Simulation summary

the hafnium platinum silicide HfPtSi (Pnma, orthorhombic) was studied in DFT-PBEsol, where its atomic volume equals 15.8 A^3/atom. In experiments on HfPtSi (Pnma), the volume is 15.91 Å³/atom (diffraction).